Relaxed structures from a DFT study of Ir on Ta's site in Ta3N5 (Cmcm)

They can include metastable forms and reference structures, such as a clean host or a free molecule. Learned potentials proposed many of the starting structures, and made any amorphous part.

A periodic cell (IrN50Ta29, charge +2, atomic moments summing to 1.6 μB), relaxed in r2SCAN with forces of up to 0.16 eV/Å left:
80
Lattice="0 -10.2616 0 0 0 10.2984 -9.6807 -5.1308 0" pbc="T T T"
Ta -7.734 -11.631 0.619
Ta -3.875 -11.629 0.607
Ta -9.678 -6.495 0.623
Ta -5.798 -6.496 0.608
Ta -1.942 -6.498 0.622
N -5.81 -12.235 0.759
N -7.745 -7.104 0.763
N -3.87 -7.103 0.759
N 0 -7.104 0.754
N -1.934 -1.971 0.762
N -7.718 -9.773 1.224
N -3.853 -9.779 1.218
N -5.825 -4.649 1.218
N -1.956 -4.641 1.223
N -0.005 -9.782 1.251
Ta -0.008 -8.221 2.549
N -7.756 -12.676 2.574
Ta -3.867 -8.254 2.576
Ta -7.711 -8.249 2.564
N -5.794 -7.577 2.578
N -1.929 -7.539 2.574
Ta -5.831 -3.123 2.574
Ta -1.985 -3.119 2.568
N -3.89 -2.447 2.578
N -0.002 -2.401 2.594
N -7.776 -9.771 3.924
N -3.877 -9.786 3.92
N -5.814 -4.659 3.919
N -1.906 -4.638 3.925
N -9.669 -14.9 3.975
N -5.834 -12.251 4.408
N -7.731 -7.099 4.391
N -3.849 -7.12 4.412
N 0 -7.146 4.424
Ta -9.674 -6.587 4.432
N -1.952 -1.962 4.391
Ta -7.76 -11.617 4.519
Ta -3.892 -11.632 4.524
Ta -5.782 -6.505 4.527
Ta -1.915 -6.485 4.517
Ir -0.003 -8.951 5.769
Ta -7.749 -8.886 5.774
Ta -3.877 -8.904 5.773
Ta -5.814 -3.774 5.764
Ta -1.942 -3.752 5.781
N -7.82 -13.456 5.905
N -5.802 -8.324 5.911
N -1.856 -8.323 5.895
N -3.881 -3.191 5.908
N 0.001 -3.069 5.898
N -3.87 -10.756 6.366
N -7.763 -10.745 6.366
N -5.811 -5.627 6.364
N -1.917 -5.615 6.365
N -0.004 -0.398 6.41
N -9.677 -12.988 7.706
N -5.835 -12.962 7.688
Ta -7.745 -12.257 7.736
Ta -3.875 -12.281 7.719
N -7.737 -7.813 7.717
N -3.838 -7.829 7.681
Ta -5.78 -7.15 7.721
Ta -1.908 -7.122 7.736
N -1.938 -2.688 7.716
Ta -9.664 -7.172 7.795
N -7.756 -10.736 9.074
N -3.873 -10.748 9.069
N -9.674 -5.606 9.067
N -5.803 -5.618 9.068
N -1.92 -5.605 9.072
N -7.75 -13.409 9.539
N -9.678 -8.288 9.531
N -5.792 -8.297 9.521
N -1.928 -8.278 9.537
N -3.885 -3.165 9.523
Ta -7.723 -8.889 9.687
Ta -3.86 -8.896 9.681
Ta -0.003 -8.874 9.679
Ta -5.821 -3.765 9.677
Ta -1.959 -3.757 9.684

A periodic cell (IrN50Ta29, charge +4, atomic moments summing to 1.7 μB), relaxed in r2SCAN with forces of up to 0.19 eV/Å left:
80
Lattice="0 -10.2616 0 0 0 10.2984 -9.6807 -5.1308 0" pbc="T T T"
Ta -7.735 -11.618 0.608
Ta -3.885 -11.626 0.598
Ta -9.628 -6.486 0.615
Ta -5.75 -6.487 0.608
N -7.703 -7.101 0.745
Ta -1.927 -6.503 0.668
N -1.913 -1.966 0.736
N -9.666 -12.243 0.756
N -5.816 -12.236 0.754
N -3.841 -7.107 0.771
N -9.667 -14.915 1.22
N -7.68 -9.768 1.207
N -3.839 -9.781 1.216
N -5.853 -4.649 1.21
N -1.99 -4.63 1.23
Ta -7.638 -8.257 2.541
N -9.651 -7.525 2.537
Ta -2 -3.085 2.533
Ta -9.658 -13.396 2.578
N -7.766 -12.675 2.581
Ta -3.817 -8.289 2.603
N -5.734 -7.599 2.59
N -1.901 -7.528 2.559
Ta -5.838 -3.12 2.559
N -3.891 -2.439 2.56
N -3.762 -9.796 3.945
N -7.79 -9.747 3.92
N -5.707 -4.664 3.903
N -1.839 -4.58 3.892
N -9.599 -14.917 4.002
N -7.686 -7.071 4.35
Ta -9.634 -6.587 4.265
N -5.832 -12.246 4.377
Ta -1.889 -6.377 4.41
N -1.941 -1.978 4.381
Ta -7.743 -11.592 4.508
Ta -3.895 -11.645 4.513
N -3.763 -7.185 4.497
N -0.025 -7.151 4.451
Ta -5.738 -6.496 4.504
Ir -9.494 -14.016 5.79
Ta -4.053 -8.931 5.817
Ta -7.807 -8.842 5.769
Ta -5.748 -3.789 5.758
Ta -1.909 -3.688 5.796
N -7.7 -13.415 5.879
N -5.865 -8.352 5.905
N -9.67 -7.974 5.905
N -3.832 -3.191 5.893
N -1.827 -9.499 6.239
N -1.877 -5.655 6.29
N -5.788 -5.642 6.344
N -4.145 -10.811 6.359
N -7.836 -10.705 6.353
N -1.032 -10.314 6.581
N -3.753 -7.814 7.569
N -5.819 -12.984 7.691
Ta -3.91 -12.277 7.718
Ta -7.744 -12.219 7.715
N -7.719 -7.777 7.737
N -0.019 -7.762 7.665
Ta -5.769 -7.122 7.738
N -1.947 -2.733 7.732
Ta -1.877 -6.951 7.82
Ta -0.001 -2.053 7.895
N -9.631 -5.584 9.019
N -7.709 -10.724 9.059
N -3.799 -10.746 9.063
N -5.754 -5.614 9.066
N -1.883 -5.564 9.102
N -7.753 -13.391 9.504
N -9.655 -8.292 9.514
N -5.731 -8.298 9.492
N -1.909 -8.249 9.547
N -3.893 -3.16 9.546
Ta -9.668 -13.968 9.688
Ta -7.654 -8.879 9.662
Ta -3.806 -8.9 9.694
Ta -5.832 -3.747 9.669
Ta -1.988 -3.7 9.721

A periodic cell (IrN50Ta29, charge -1, atomic moments summing to 0.9 μB), relaxed in r2SCAN:
80
Lattice="0 -10.2616 0 0 0 10.2984 -9.6807 -5.1308 0" pbc="T T T"
Ta -7.737 -11.626 0.604
Ta -3.865 -11.634 0.612
Ta -9.677 -6.496 0.643
Ta -5.805 -6.506 0.615
Ta -1.93 -6.496 0.605
N -9.678 -12.221 0.736
N -5.804 -12.235 0.76
N -7.744 -7.1 0.766
N -3.872 -7.103 0.756
N -1.937 -1.97 0.767
N -7.744 -9.784 1.228
N -3.871 -9.783 1.222
N -0.002 -9.768 1.236
N -5.811 -4.652 1.224
N -1.937 -4.651 1.227
N -7.743 -12.674 2.575
Ta -7.773 -8.25 2.578
Ta -3.886 -8.245 2.572
Ta -0.01 -8.222 2.555
N -5.812 -7.574 2.573
N -1.938 -7.543 2.57
Ta -5.814 -3.112 2.578
Ta -1.929 -3.116 2.582
N -0.001 -2.457 2.572
N -3.87 -2.442 2.579
N -7.757 -9.786 3.929
N -3.87 -9.791 3.914
N 0 -9.761 3.872
N -5.811 -4.66 3.917
N -1.927 -4.657 3.929
N -5.802 -12.246 4.387
N -7.754 -7.091 4.393
N -3.878 -7.114 4.382
N 0 -7.092 4.414
N -1.922 -1.964 4.395
Ta -7.738 -11.649 4.529
Ta -3.856 -11.643 4.527
Ta -5.811 -6.508 4.529
Ta -1.937 -6.515 4.532
Ta -9.67 -6.436 4.614
Ir -0.006 -8.874 5.699
Ta -7.747 -8.909 5.769
Ta -3.863 -8.908 5.761
Ta -5.821 -3.776 5.771
Ta -1.931 -3.773 5.77
N -7.736 -13.451 5.901
N -9.675 -8.329 5.918
N -5.809 -8.303 5.91
N -1.946 -8.321 5.908
N -3.864 -3.169 5.904
N -7.702 -10.761 6.377
N -3.87 -10.758 6.371
N -9.667 -5.637 6.429
N -5.799 -5.628 6.371
N -1.969 -5.628 6.375
N -9.676 -12.961 7.723
N -5.802 -12.973 7.714
Ta -7.743 -12.301 7.699
Ta -3.86 -12.293 7.713
N -7.736 -7.851 7.734
N -3.874 -7.844 7.721
Ta -5.798 -7.163 7.718
Ta -1.912 -7.171 7.701
Ta -9.672 -7.133 7.715
N -1.935 -2.709 7.726
N -3.867 -10.751 9.07
N -7.744 -10.747 9.068
N -9.678 -5.621 9.102
N -5.806 -5.62 9.07
N -1.931 -5.618 9.064
N -7.738 -13.43 9.536
N -5.807 -8.296 9.544
N -1.936 -8.297 9.536
N -3.87 -3.167 9.537
N -0.001 -3.164 9.554
Ta -7.756 -8.891 9.669
Ta -3.874 -8.895 9.672
Ta 0.001 -8.897 9.651
Ta -5.811 -3.768 9.68
Ta -1.932 -3.768 9.675

A periodic cell (IrN50Ta29, charge +1, atomic moments summing to 0.8 μB), relaxed in r2SCAN with forces of up to 0.13 eV/Å left:
80
Lattice="0 -10.2616 0 0 0 10.2984 -9.6807 -5.1308 0" pbc="T T T"
Ta -7.739 -11.64 0.636
Ta -3.868 -11.632 0.617
Ta -9.673 -6.505 0.628
Ta -5.795 -6.501 0.622
Ta -1.923 -6.504 0.634
N -9.676 -12.245 0.765
N -5.805 -12.238 0.766
N -7.74 -7.107 0.771
N -3.863 -7.105 0.765
N -1.931 -1.975 0.769
N -9.679 -14.92 1.244
N -7.713 -9.779 1.235
N -3.847 -9.783 1.228
N -5.817 -4.652 1.229
N -1.946 -4.646 1.235
N -7.749 -12.673 2.58
Ta -0.008 -8.254 2.61
Ta -7.711 -8.249 2.583
Ta -3.863 -8.249 2.584
N -5.792 -7.582 2.581
N -9.678 -7.533 2.597
N -1.924 -7.543 2.583
Ta -5.83 -3.12 2.587
Ta -1.977 -3.121 2.587
N -3.882 -2.448 2.585
N -7.772 -9.773 3.934
N -3.877 -9.783 3.927
N -0.001 -9.784 3.937
N -5.816 -4.658 3.928
N -1.908 -4.64 3.935
N -9.674 -12.271 4.438
N -5.819 -12.245 4.408
N -7.727 -7.091 4.392
N -3.851 -7.109 4.404
Ta -9.668 -6.535 4.418
N -1.944 -1.961 4.4
Ta -7.753 -11.631 4.539
Ta -3.877 -11.632 4.536
Ta -1.91 -6.497 4.539
Ta -5.781 -6.504 4.55
Ir -9.679 -14.093 5.848
Ta -7.746 -8.882 5.775
Ta -3.85 -8.897 5.771
Ta -5.831 -3.766 5.766
Ta -1.935 -3.745 5.781
N -7.785 -13.432 5.907
N -5.796 -8.31 5.917
N -1.883 -8.298 5.901
N -9.674 -8.212 5.913
N -3.875 -3.174 5.917
N -7.736 -10.739 6.378
N -3.854 -10.748 6.378
N -5.796 -5.62 6.378
N -1.923 -5.608 6.378
N -9.669 -5.54 6.415
N -9.671 -12.991 7.696
N -5.821 -12.959 7.71
Ta -7.729 -12.265 7.738
Ta -3.866 -12.283 7.721
N -7.732 -7.815 7.731
N -3.843 -7.825 7.705
Ta -5.78 -7.154 7.73
Ta -1.915 -7.133 7.734
N -1.933 -2.689 7.729
Ta -9.659 -7.188 7.805
N -7.762 -10.741 9.083
N -3.87 -10.749 9.079
N -9.67 -5.615 9.07
N -5.804 -5.62 9.08
N -1.912 -5.61 9.083
N -7.747 -13.415 9.544
N -9.674 -8.298 9.542
N -5.788 -8.303 9.534
N -1.92 -8.285 9.54
N -3.879 -3.171 9.533
Ta -9.678 -14.019 9.708
Ta -7.718 -8.9 9.699
Ta -3.855 -8.898 9.69
Ta -5.816 -3.767 9.689
Ta -1.957 -3.767 9.696

A periodic cell (IrN50Ta29, charge +1, atomic moments summing to 2.5 μB), relaxed in r2SCAN with forces of up to 0.18 eV/Å left:
80
Lattice="0 -10.2616 0 0 0 10.2984 -9.6807 -5.1308 0" pbc="T T T"
Ta -7.74 -11.623 0.61
Ta -3.872 -11.629 0.61
Ta -9.679 -6.494 0.623
Ta -5.805 -6.499 0.611
Ta -1.939 -6.492 0.616
N -5.813 -12.23 0.762
N -7.748 -7.1 0.763
N -3.871 -7.099 0.76
N -0.001 -7.098 0.752
N -1.936 -1.966 0.764
N -7.743 -9.774 1.223
N -3.862 -9.779 1.22
N -5.823 -4.648 1.22
N -1.937 -4.641 1.223
N -0.004 -9.773 1.25
N -7.761 -12.675 2.581
Ta -7.741 -8.248 2.569
Ta -3.877 -8.248 2.572
Ta -0.012 -8.228 2.556
N -5.807 -7.582 2.572
N -1.932 -7.539 2.578
Ta -5.829 -3.117 2.573
Ta -1.961 -3.115 2.571
N -3.884 -2.452 2.575
N -0.004 -2.394 2.594
N -7.773 -9.782 3.926
N -3.874 -9.791 3.916
N -5.811 -4.66 3.917
N -1.906 -4.649 3.926
N -0.005 -9.745 3.974
N -5.819 -12.243 4.394
N -7.739 -7.102 4.385
N -3.866 -7.117 4.395
N -1.942 -1.968 4.387
Ta -7.747 -11.632 4.531
Ta -3.88 -11.643 4.526
N -0.004 -7.143 4.458
Ta -9.675 -6.539 4.5
Ta -5.797 -6.509 4.526
Ta -1.934 -6.496 4.529
Ta -7.744 -8.891 5.773
Ta -3.874 -8.916 5.759
Ir -0.006 -8.884 5.761
Ta -5.812 -3.785 5.764
Ta -1.936 -3.757 5.776
N -7.757 -13.474 5.906
N -5.81 -8.307 5.912
N -1.92 -8.342 5.909
N -9.675 -8.229 5.898
N -3.865 -3.179 5.907
N -7.74 -10.75 6.372
N -3.877 -10.76 6.368
N -5.798 -5.63 6.367
N -1.943 -5.619 6.371
N -9.672 -5.55 6.399
N -9.674 -12.991 7.686
N -5.807 -12.96 7.704
Ta -7.725 -12.281 7.715
Ta -3.859 -12.286 7.719
N -7.739 -7.831 7.725
N -3.858 -7.834 7.705
Ta -5.791 -7.155 7.721
Ta -9.665 -7.12 7.739
Ta -1.927 -7.147 7.719
N -1.925 -2.695 7.719
N -7.749 -10.742 9.067
N -3.865 -10.747 9.069
N -9.678 -5.594 9.075
N -5.806 -5.616 9.069
N -1.925 -5.61 9.067
N -7.744 -13.415 9.533
N -9.677 -8.27 9.527
N -5.8 -8.297 9.534
N -1.929 -8.281 9.534
N -3.872 -3.166 9.532
Ta -7.741 -8.887 9.672
Ta -3.867 -8.894 9.676
Ta 0 -8.872 9.68
Ta -5.812 -3.764 9.677
Ta -1.938 -3.757 9.675

A periodic cell (IrN50Ta29, charge +3, atomic moments summing to 0.9 μB), relaxed in r2SCAN with forces of up to 0.23 eV/Å left:
80
Lattice="0 -10.2616 0 0 0 10.2984 -9.6807 -5.1308 0" pbc="T T T"
Ta -7.733 -11.61 0.589
Ta -3.874 -11.627 0.594
Ta -9.616 -6.485 0.604
Ta -5.748 -6.489 0.603
N -5.81 -12.234 0.744
Ta -1.924 -6.505 0.666
N -1.903 -1.965 0.732
N -9.663 -12.237 0.752
N -7.696 -7.097 0.75
N -3.841 -7.111 0.778
N -9.643 -14.909 1.214
N -7.687 -9.762 1.206
N -3.845 -9.782 1.222
N -5.845 -4.651 1.209
N -1.978 -4.633 1.226
N -9.65 -7.512 2.543
Ta -1.994 -3.089 2.532
N -3.88 -2.438 2.548
Ta -9.653 -13.392 2.585
N -7.753 -12.688 2.577
Ta -7.635 -8.254 2.555
Ta -3.811 -8.293 2.619
N -5.73 -7.603 2.598
N -1.901 -7.527 2.563
Ta -5.831 -3.122 2.554
N -7.771 -9.737 3.927
N -5.715 -4.66 3.902
N -1.852 -4.589 3.884
N -3.731 -9.797 3.961
N -0.052 -9.769 3.987
Ta -9.638 -6.573 4.268
N -9.674 -12.223 4.41
N -5.813 -12.248 4.358
N -7.686 -7.033 4.35
Ta -1.872 -6.385 4.419
N -1.941 -1.991 4.38
Ta -3.888 -11.652 4.518
Ta -7.725 -11.615 4.526
N -3.759 -7.181 4.505
Ta -5.73 -6.481 4.511
Ir -0.043 -8.78 5.731
Ta -4.023 -8.927 5.836
Ta -7.799 -8.842 5.754
Ta -5.829 -3.76 5.763
Ta -1.93 -3.693 5.791
N -7.724 -13.357 5.875
N -5.844 -8.361 5.908
N -9.67 -7.988 5.892
N -3.848 -3.191 5.896
N -5.831 -5.631 6.345
N -1.884 -5.647 6.298
N -4.161 -10.815 6.356
N -7.818 -10.683 6.369
N -1.775 -9.618 6.399
N -0.917 -10.44 6.632
N -3.756 -7.815 7.578
N -5.811 -12.991 7.706
Ta -7.752 -12.256 7.66
Ta -3.912 -12.291 7.702
N -7.719 -7.763 7.731
N -0.035 -7.761 7.658
Ta -5.774 -7.117 7.733
N -1.942 -2.756 7.73
Ta -1.875 -6.958 7.811
Ta 0 -2.04 7.864
N -9.617 -5.583 9.023
N -7.712 -10.726 9.055
N -3.787 -10.75 9.056
N -5.738 -5.613 9.065
N -1.881 -5.568 9.101
N -7.752 -13.392 9.493
N -9.65 -8.278 9.508
N -5.73 -8.297 9.489
N -3.885 -3.159 9.549
N -1.909 -8.253 9.551
Ta -9.663 -13.971 9.693
Ta -7.659 -8.89 9.653
Ta -3.804 -8.909 9.694
Ta -5.829 -3.744 9.67
Ta -1.976 -3.699 9.714

A periodic cell (IrN50Ta29, charge +6), relaxed in r2SCAN with forces of up to 0.42 eV/Å left:
80
Lattice="0 -10.2616 0 0 0 10.2984 -9.6807 -5.1308 0" pbc="T T T"
Ta -7.733 -11.618 0.631
Ta -3.895 -11.621 0.608
Ta -9.645 -6.5 0.62
Ta -5.748 -6.477 0.607
N -7.707 -7.106 0.743
Ta -1.934 -6.497 0.661
N -1.926 -1.968 0.742
N -9.67 -12.252 0.753
N -5.824 -12.235 0.765
N -3.841 -7.105 0.767
N -9.661 -14.926 1.228
N -7.673 -9.767 1.212
N -3.829 -9.774 1.213
N -5.858 -4.642 1.213
N -2.002 -4.629 1.225
Ta -9.667 -13.395 2.516
Ta -7.636 -8.248 2.53
N -9.66 -7.54 2.537
Ta -2.016 -3.101 2.528
N -7.781 -12.67 2.592
Ta -3.818 -8.284 2.589
N -5.735 -7.588 2.59
N -1.894 -7.516 2.561
Ta -5.838 -3.128 2.561
N -3.903 -2.442 2.571
N -3.783 -9.784 3.939
N -7.786 -9.744 3.908
N -5.718 -4.662 3.909
N -1.837 -4.6 3.897
N -9.654 -14.905 4.055
Ta -9.656 -6.626 4.267
N -5.842 -12.246 4.409
N -7.701 -7.082 4.359
Ta -1.91 -6.4 4.413
N -1.948 -1.977 4.379
Ta -7.719 -11.557 4.475
Ta -3.885 -11.626 4.504
N -3.767 -7.174 4.502
N -0.023 -7.248 4.506
Ta -5.75 -6.496 4.498
Ir -9.387 -13.99 5.744
Ta -4.07 -8.918 5.815
Ta -7.807 -8.847 5.786
Ta -5.649 -3.797 5.766
Ta -1.883 -3.714 5.799
N -7.69 -13.51 5.882
N -5.875 -8.35 5.899
N -9.671 -7.981 5.899
N -3.802 -3.202 5.894
N -1.822 -9.435 6.231
N -7.856 -10.735 6.329
N -1.854 -5.665 6.287
N -5.756 -5.645 6.343
N -4.097 -10.803 6.354
N -1.047 -10.26 6.524
N -3.757 -7.804 7.569
N -0.007 -7.777 7.63
N -5.84 -12.966 7.659
Ta -3.898 -12.255 7.737
N -7.717 -7.797 7.734
Ta -5.765 -7.114 7.738
N -1.948 -2.709 7.729
Ta -7.734 -12.154 7.771
Ta -1.89 -6.951 7.823
Ta -9.678 -7.208 7.916
N -9.637 -5.595 9.013
N -7.704 -10.712 9.076
N -3.816 -10.741 9.069
N -5.77 -5.613 9.065
N -1.905 -5.562 9.097
N -7.758 -13.385 9.509
N -9.663 -8.302 9.528
N -5.729 -8.29 9.497
N -1.897 -8.247 9.534
N -3.909 -3.154 9.535
Ta -9.663 -13.981 9.667
Ta -7.645 -8.851 9.682
Ta -3.803 -8.89 9.692
Ta -5.841 -3.754 9.672
Ta -2.004 -3.702 9.722

A periodic cell (IrN50Ta29, charge +6, atomic moments summing to 1.6 μB), relaxed in r2SCAN with forces of up to 0.40 eV/Å left:
80
Lattice="0 -10.2616 0 0 0 10.2984 -9.6807 -5.1308 0" pbc="T T T"
Ta -7.739 -11.616 0.618
Ta -3.896 -11.634 0.608
Ta -9.636 -6.539 0.622
Ta -5.739 -6.487 0.613
N -7.696 -7.111 0.743
Ta -1.915 -6.506 0.67
N -1.925 -1.978 0.733
N -9.661 -12.28 0.782
N -5.832 -12.242 0.756
N -3.821 -7.111 0.779
N -9.666 -14.944 1.226
N -7.678 -9.776 1.216
N -3.83 -9.783 1.215
N -5.861 -4.648 1.211
N -1.974 -4.642 1.228
Ta -7.629 -8.258 2.534
N -9.659 -7.542 2.526
Ta -2.017 -3.101 2.525
Ta -9.65 -13.438 2.561
N -7.783 -12.675 2.613
Ta -3.817 -8.292 2.592
N -5.729 -7.592 2.589
N -1.874 -7.545 2.59
Ta -5.841 -3.129 2.557
N -3.9 -2.442 2.559
N -3.791 -9.786 3.944
N -7.784 -9.744 3.914
N -5.718 -4.651 3.907
N -1.887 -4.593 3.892
N -9.522 -14.928 4.077
N -7.693 -7.086 4.344
Ta -9.64 -6.618 4.258
N -5.82 -12.23 4.381
Ta -1.936 -6.383 4.414
N -1.941 -1.984 4.372
Ta -7.696 -11.567 4.489
Ta -3.883 -11.639 4.503
N -3.778 -7.168 4.499
N -0.028 -7.208 4.546
Ta -5.759 -6.483 4.502
Ir -9.441 -13.894 5.772
Ta -4.093 -8.926 5.806
Ta -7.817 -8.839 5.776
Ta -5.7 -3.789 5.758
Ta -1.897 -3.7 5.79
N -7.674 -13.405 5.891
N -5.892 -8.328 5.902
N -9.675 -7.962 5.898
N -3.817 -3.196 5.892
N -1.892 -9.392 6.166
N -7.855 -10.711 6.343
N -1.836 -5.668 6.293
N -5.787 -5.632 6.347
N -4.12 -10.803 6.354
N -1.107 -10.2 6.464
N -3.765 -7.797 7.564
N -0.007 -7.751 7.553
N -5.815 -12.959 7.682
Ta -3.892 -12.26 7.732
Ta -7.697 -12.178 7.741
N -7.716 -7.801 7.746
Ta -5.775 -7.108 7.742
N -1.942 -2.724 7.73
Ta -1.913 -6.958 7.826
Ta -9.671 -7.219 7.924
N -9.638 -5.601 9.001
N -7.687 -10.721 9.077
N -3.803 -10.746 9.069
N -5.756 -5.615 9.072
N -1.918 -5.576 9.11
N -7.773 -13.404 9.476
N -9.656 -8.305 9.541
N -5.716 -8.295 9.499
N -1.881 -8.265 9.515
N -3.905 -3.162 9.542
Ta -9.663 -14.015 9.725
Ta -7.629 -8.867 9.676
Ta -3.795 -8.903 9.697
Ta -5.842 -3.757 9.671
Ta -2.008 -3.708 9.724

A periodic cell (IrN50Ta29, charge +5, atomic moments summing to 0.8 μB), relaxed in r2SCAN with forces of up to 0.34 eV/Å left:
80
Lattice="0 -10.2616 0 0 0 10.2984 -9.6807 -5.1308 0" pbc="T T T"
Ta -7.735 -11.619 0.62
Ta -3.889 -11.622 0.604
Ta -9.636 -6.499 0.613
Ta -5.747 -6.486 0.612
N -9.663 -12.258 0.748
N -7.703 -7.105 0.747
Ta -1.92 -6.509 0.67
N -1.92 -1.97 0.739
N -5.818 -12.234 0.761
N -3.836 -7.109 0.775
N -9.669 -14.927 1.209
N -7.676 -9.769 1.217
N -3.833 -9.777 1.22
N -5.849 -4.647 1.21
N -1.99 -4.637 1.229
Ta -7.638 -8.255 2.538
N -9.657 -7.532 2.53
Ta -2.007 -3.098 2.529
Ta -9.656 -13.428 2.551
N -7.779 -12.673 2.591
Ta -3.816 -8.286 2.596
N -5.734 -7.596 2.595
N -1.885 -7.531 2.568
Ta -5.84 -3.123 2.555
N -3.895 -2.445 2.563
N -7.808 -9.754 3.915
N -3.784 -9.789 3.943
N -5.72 -4.655 3.904
N -1.84 -4.6 3.893
N -9.571 -14.92 4.018
Ta -9.641 -6.6 4.256
N -5.832 -12.239 4.388
N -7.692 -7.084 4.352
Ta -1.911 -6.395 4.419
N -1.942 -1.983 4.377
Ta -7.723 -11.581 4.493
Ta -3.887 -11.639 4.503
N -3.771 -7.171 4.501
N -0.028 -7.236 4.514
Ta -5.753 -6.484 4.505
Ir -9.442 -13.962 5.778
Ta -4.076 -8.923 5.814
Ta -7.816 -8.841 5.778
Ta -5.705 -3.789 5.76
Ta -1.898 -3.7 5.794
N -7.694 -13.441 5.904
N -5.883 -8.339 5.902
N -9.674 -7.969 5.904
N -3.822 -3.199 5.889
N -1.861 -9.412 6.177
N -7.841 -10.718 6.34
N -1.866 -5.66 6.291
N -4.118 -10.805 6.353
N -5.779 -5.638 6.35
N -1.079 -10.231 6.49
N -3.762 -7.811 7.571
N -5.818 -12.974 7.679
Ta -3.898 -12.264 7.727
Ta -7.727 -12.188 7.748
N -7.716 -7.796 7.742
N -0.007 -7.756 7.667
Ta -5.769 -7.116 7.743
N -1.947 -2.722 7.728
Ta -1.883 -6.951 7.824
Ta -9.676 -7.214 7.916
N -9.635 -5.592 8.996
N -7.694 -10.719 9.071
N -3.807 -10.746 9.065
N -5.758 -5.613 9.072
N -1.894 -5.567 9.104
N -7.749 -13.392 9.508
N -9.656 -8.308 9.53
N -5.727 -8.293 9.5
N -1.907 -8.251 9.54
N -3.896 -3.156 9.544
Ta -9.666 -13.973 9.663
Ta -7.641 -8.871 9.678
Ta -3.804 -8.9 9.695
Ta -5.831 -3.748 9.67
Ta -1.997 -3.707 9.728

A periodic cell (IrN50Ta29, charge +5, atomic moments summing to 2.5 μB), relaxed in r2SCAN with forces of up to 0.40 eV/Å left:
80
Lattice="0 -10.2616 0 0 0 10.2984 -9.6807 -5.1308 0" pbc="T T T"
Ta -7.738 -11.614 0.604
Ta -3.895 -11.631 0.601
Ta -9.628 -6.531 0.622
Ta -5.742 -6.49 0.608
N -5.828 -12.242 0.746
N -7.695 -7.111 0.742
Ta -1.921 -6.5 0.671
N -1.921 -1.976 0.73
N -9.664 -12.262 0.789
N -3.827 -7.113 0.77
N -9.666 -14.937 1.243
N -7.679 -9.773 1.208
N -3.836 -9.783 1.215
N -5.864 -4.651 1.205
N -1.979 -4.637 1.23
Ta -7.626 -8.258 2.538
N -9.654 -7.535 2.533
Ta -2.011 -3.091 2.528
Ta -9.654 -13.403 2.594
N -7.77 -12.679 2.595
Ta -3.812 -8.293 2.602
N -5.727 -7.594 2.588
N -1.892 -7.538 2.574
Ta -5.839 -3.125 2.554
N -3.895 -2.437 2.552
N -3.763 -9.793 3.949
N -7.773 -9.74 3.918
N -5.703 -4.658 3.899
N -1.875 -4.579 3.892
N -9.572 -14.917 4.077
N -7.685 -7.07 4.343
Ta -9.635 -6.609 4.265
N -5.823 -12.24 4.368
Ta -1.907 -6.371 4.407
N -1.941 -1.979 4.374
Ta -7.72 -11.58 4.5
Ta -3.893 -11.647 4.51
N -3.768 -7.179 4.498
N -0.021 -7.137 4.473
Ta -5.738 -6.488 4.503
Ir -9.5 -13.94 5.795
Ta -4.061 -8.93 5.812
Ta -7.806 -8.834 5.766
Ta -5.743 -3.792 5.75
Ta -1.912 -3.686 5.79
N -7.677 -13.394 5.871
N -5.87 -8.34 5.904
N -9.672 -7.963 5.896
N -3.829 -3.188 5.895
N -1.843 -9.491 6.241
N -1.861 -5.657 6.291
N -5.795 -5.638 6.345
N -4.146 -10.807 6.355
N -7.842 -10.696 6.35
N -1.055 -10.298 6.58
N -0.027 -7.742 7.535
N -3.758 -7.802 7.568
N -5.816 -12.97 7.694
Ta -3.905 -12.271 7.718
Ta -7.712 -12.204 7.704
N -7.72 -7.784 7.74
Ta -5.777 -7.113 7.739
N -1.942 -2.735 7.735
Ta -1.912 -6.948 7.819
Ta -9.679 -7.189 7.907
N -9.63 -5.592 9.029
N -7.702 -10.726 9.062
N -3.795 -10.749 9.062
N -5.754 -5.614 9.068
N -1.906 -5.571 9.108
N -7.782 -13.401 9.471
N -9.653 -8.291 9.526
N -5.721 -8.302 9.491
N -1.882 -8.265 9.517
N -3.902 -3.164 9.544
Ta -7.64 -8.877 9.662
Ta -3.798 -8.908 9.695
Ta -5.845 -3.749 9.666
Ta -1.999 -3.7 9.718
Ta -9.667 -14.009 9.761
